DFT results

Compound, Space group, Case, Functional, Result, experiment
BiC6F3, P-1, -, r²SCAN+rVV10, shear modulus 63 GPa; Young's modulus 154 GPa, -
Ti3Mn, Pm-3n, -, PBEsol, density 5.55 g/cm³; states at Fermi level 1.89 per eV per atom, -
CsZnFeF6, Imma, -, r²SCAN+U, volume 15.8 Å³ per atom, -
Li2ZrN2, P-3m1, -, r²SCANh, calculated band gap 2.79 eV, -
NiFeO(AsO4), C2/c, element: Ni, PBEsol+U+V (U and V by linear response), largest moment of an atom by PBEsol+U+V 3.91 μB, -
Sc3ReAu2, P-3m1, -, r2SCAN, net magnetic moment 0.00 μB per atom, -
HfSe5, Cmcm, -, r²SCAN+rVV10, formation energy -0.75 eV per atom, -
Pt3Ga, P63/mmc, -, r2SCAN, volume 15.0 Å³ per atom, Pt3Ga (P4/mbm): volume = 14.76 Å³/atom (diffraction)